{"compound": "brucite-type H2CdO2", "system": "-0.5% uniaxial strain along [0001]", "measured": "unstrained H2CdO2 (Cm): volume 9.85 Å³/atom (diffraction)", "method": "r2SCAN+D3(BJ)-ATM", "V/N [A^3/atom]": 10}